NaNCO in R3m was studied in DFT (PBEsol), where its calculated minimum direct band gap equals 4.573 eV. Na3LiH4 in Pm-3m was studied in DFT (PBE), where its bulk modulus equals 25 GPa. Within DFT (r2SCAN), cubic mercuric telluride in F-43m, No. 216 is found to have a length of lattice vector a of 6.578 Å, a density of 7.660 g/cc, an average distance from each atom to its closest neighbor of 2.848 Å, a minimum first-shell distance around Hg of 2.848 Å and a longest Hg bond length in the first coordination shell of 2.848 Å. As measured, it has a = 6.46 Å and a density of 8.08 g/cm³ (single crystal, 298 K). Within DFT (PBEsol), rhombohedral AlScN2 in R-3m, No. 166 (applied [0001]–[11-20] shear of +3.38%) is found to have a v_L (polycrystal) of 10.22 km s⁻¹, an aggregate shear-wave velocity V_S of 6.135 km s⁻¹ and a Debye temperature derived from elastic moduli of 946.2 K. low-temperature Ir2LaSi2 was studied in optB88-vdW, where its average volume per atom equals 18 Å³/atom. In experiments on it, the volume is 17.18 Å³/atom (diffraction). 2H-SnS2 in P-3m1 (-2% biaxial strain in the (0001) plane) was studied in GW (G0W0 from PBE), where its calculated minimum direct band gap equals 2.643 eV. Experimentally, unstrained SnS2 (CdI2 type (C6), P-3m1) has a smallest direct gap of 2.88 eV (direct transition, optical absorption). Within mBJ, wurtzite magnesia is found to have a calculated minimum direct band gap of 5.699 eV. In the lab, MgO (Fm-3m) shows a band gap of 8.0 eV (probably optical gap). Within B3LYP, aluminium arsenide is found to have a calculated minimum direct band gap of 3.429 eV. In experiments on it, the smallest direct gap is 3.02 eV (zincblende, 300 K, earlier measurement quoted from literature). wurtzite AlP in P63mc was studied in DFT (LDA), where its effective mass of electrons equals 0.31 m_0. Within DFT (PBEsol), delafossite copper(I) gallium oxide in R-3m, No. 166 is found to have a Hill shear modulus of 61.75 GPa, a Hill-averaged Young's modulus of 164.9 GPa, an elastic stiffness c11 of 243.2 GPa, an elastic stiffness c12 of 87.00 GPa and an elastic stiffness c13 of 107.1 GPa. Within DFT (LDA), rock-salt calcium sulphide ((001) in-plane biaxial strain of +0.75%) (remark: doubtful) is found to have an effective mass of electrons of 0.39 m_0. Within DFT (r2SCAN), InScAl2N4 in R-3m (remark: doubtful: it includes the strain energy of another functional's geometry) is found to have an E_form of -1.2 eV/atom. wurtzite GaN in P63mc (at 12 GPa) was studied in DFT (PBEsol), where its change in cell volume equals -5.473 %. Within Tersoff (force field), B3 zinc(II) oxide (+2% strain applied along the [001] axis) is found to have a strain energy of 1.807 meV/atom and a longitudinal stress in uniaxial tension (+) or compression (−) of 2.641 GPa. Zr2TiC3 in I4/mmm was studied in DFT (LDA), where its density of states within about 0.2 eV of the Fermi energy equals 0.138 states/eV per atom. Within PET-OMAD-S (machine-learned potential), monoclinic NbAsP in Cm, No. 8 is found to have an E_form of -0.7 eV/atom.